ε-HfH2 (space group No. 139), (100) surface plane, t_film = 3.5 Å by DFT (PBEsol) → density of states N(E) averaged over approximately E_F ± 0.2 eV 0.508 states/eV per atom
Ta2VN3 (tantalum vanadium nitride) (space group No. 189) by DFT (PBEsol) → unit-cell parameter a 5.077 Å, length of lattice vector c 2.861 Å, volumetric mass density 11.83 g/cm³, average distance from each atom to its closest neighbor 1.992 Å, shortest nearest-neighbor distance 1.918 Å
MoGeSi (space group I4mm), (110) surface, 6.9 Å film by optB88-vdW (remark: doubtful: it includes the strain energy of another functional's geometry) → surface energy 1.94 J/m²
TiInO3 (titanium indium oxide) (space group No. 161) by DFT (PBE) → E_form -2.13 eV/atom
HfAl4NbC6 (space group C2/m) by MACE-MPA-0 (machine-learned potential) → V/N 10.8 Å3/atom
BaFeO3 (space group Pm-3m) by DFT (r2SCAN) → calculated VBM–CBM gap 0.00 eV
Si3N4, slab model of the (0001) surface, thickness ≈ 7 Å, P substituted for the outermost N by DFT (PBEsol) → valence band maximum below the vacuum level 5.83 eV
alpha-GaGeTe, nanosheet, 1 layer thick by PBE+D3(BJ) → calculated VBM–CBM gap 0.91 eV
ScTaPbGe3 (scandium tantalum lead germanide) (space group No. 5) by DFT (PBE) → average nearest-neighbor distance around Ge (CN = 10) 2.971 Å, average nearest-neighbor distance around Pb (CN = 10) 2.982 Å
NiCu5 intermetallic (space group No. 12), (010) surface plane, t_film = 7.5 Å by DFT (r2SCAN) → vacuum work function 4.36 eV
theta-Al2Cu by DFT (PBEsol) → V/N 14.4 Å3/atom; vs experimental value: volume 14.96 Å³/atom (diffraction)
rock-salt TiC, (110) surface plane, t_film = 15.3 Å by vdW-DF2 (remark: doubtful: it includes the strain energy of another functional's geometry) → surface energy 3.30 J/m²; vs experimental value: TiC (Fm-3m): mean surface energy 1.19 J/m² (polycrystal)